Formula; Space group; Case; Theory; Result; lab value
InMgAc2; Fm-3m, No. 225; spin-orbit: if heavy; the bands' velocities (r2SCAN, with PBEsol's spin-orbit correction); plasma energy ħω_p calculated with r2SCAN, including any SOC shift 2.57 eV; -
BaLaY3Si3O13; P-1; -; DFT-r2SCAN; V/N 13.2 Å³ per atom; -
MoTe2; P63/mmc; -; HSE06+D3; ΔE_f -0.34 eV per atom; MoTe2 (P21/m): formation enthalpy -84 kJ/mol, or -0.2902 eV/atom (powder, 298.15 K, quoted from O'Hare and Hope)
zinc telluride; F-43m, No. 216; -; DFT-r2SCAN; computed bandgap 1.77 eV; band gap 2.3 eV (zincblende)